DFT results

Formula  Space group  System  Theory  Result  observed
CSi7  #146  under uniaxial strain of -0.5% in the [11-20] direction  MEAM (force field)  strain energy -19.02 meV/atom; uniaxial stress σ (positive in tension) -0.019 GPa  -
TaN (tantalum nitride)  #194  -  r2SCAN  atomic volume 11 Å³ per atom  volume = 9.89 Å³/atom (diffraction)
MoTaS4  #187  +2% biaxial strain in (0001), no Poisson relaxation  PBE+D3(BJ)  density of states N(E) averaged over approximately EF ± 0.2 eV 0.399 states/eV per atom; strain energy 11.17 meV/atom; mean biaxial stress (tension positive) 5.055 GPa  -
WTaSSe3  #156  +0.75% biaxial strain parallel to (0001)  PBE+D3(BJ)  lattice parameter along the a axis 3.343 Å; c 12.52 Å; D_calc 8.683 g/cc; average nearest-neighbor distance ⟨dNN⟩ 2.529 Å; minimum distance from W to its nearest neighbors 2.440 Å; maximum first-shell W–neighbour separation r_max 2.557 Å  -
ZnHgCd2S4  #156  +0.8% biaxial strain parallel to (0001)  HSE06@PBE  theoretical band gap 1.6 eV  -
rock-salt NaBr  Fm-3m  at 3 GPa  LDA+SOC  directional harmonic mean hole mass ⟨1/mh*⟩⁻¹ 0.792 m_0  -
AlGa3P3As  #8  +3% biaxial strain in (010), no Poisson relaxation  HSE06@PBE  theoretical band gap 1.9 eV  -
AlSc5GaN7  Cm  -  LDA  directional harmonic mean hole mass ⟨1/mh*⟩⁻¹ 0.467 m_0  -
CdSb  Pbca  +1.5% biaxial strain in the (001) plane  LDA  maximum first-shell Cd–neighbour separation r_max 3.081 Å; out-of-plane strain normal to (001) -1.319 %  -
AuPtFe6  #123  -  MACE-MPA-0 (machine-learned potential)  elastic modulus C44 89.69 GPa  -
Nb2TaPO10  #6  lattice fixed to that of TaNb2VO10  HSE06  theoretical band gap 2.5 eV  -
Cd2SeTe  #166  lattice fixed to that of Sn2SeTe  PBEsol  theoretical band gap 0.0 eV  -
MoSTe  #160  -  rVV10  formation enthalpy -0.5 eV atom⁻¹  -
Al2AsBi  #115  -  PBE  lowest ω_opt(Γ) (< 0 if imaginary) 54.24 1/cm  -
TaSiC2  #156  -  PBE  density of states N(E) averaged over approximately EF ± 0.4 eV 0.312 states/eV per atom  -
AlN  Fm-3m  -  WC  theoretical band gap 4.6 eV  AlN (wurtzite, P63mc): band gap = 6.02 eV (298 K)
Y4LaN5  #166  -  r2SCAN  elastic modulus C13 83.59 GPa; elastic modulus C33 324.3 GPa; elastic modulus C44 110.7 GPa  -
LiAlS2 (lithium aluminum disulfide)  #156  +1.5% biaxial strain parallel to (0001)  GW (G0W0@PBE)  theoretical band gap 3.2 eV  -
Sn3Ge  #12  -  PBE  density of states N(E) averaged over approximately EF ± 0.2 eV 0.438 states/eV per atom  -
Ga5AlSe6  -  nanosheet, isotropic in-plane strain of +1.5%  PBE  lowest ω_opt(Γ) (< 0 if imaginary) 53.87 1/cm  -
Ti3ZrO8  #65  shear strain of +4.5% between the [100] and [010] directions  SevenNet-l3i5 (machine-learned potential)  strain energy 2.851 meV/atom; σ_shear 1.804 GPa  -
AgBiO2  R-3m  +0.5% biaxial strain in the (0001) plane  PET-MAD-S 1.6+D3(BJ) (machine-learned potential)  atomic volume 18 Å³ per atom  -
Si2P2O  #36  -  PBE  lowest ω_opt(Γ) (< 0 if imaginary) 101.6 1/cm; mean high-frequency relative permittivity 7.376; mean long-wavelength refractive index 2.716  -
NiCoSi2  #4  -  PBE  density of states N(E) averaged over approximately EF ± 0.2 eV 0.405 states/eV per atom  -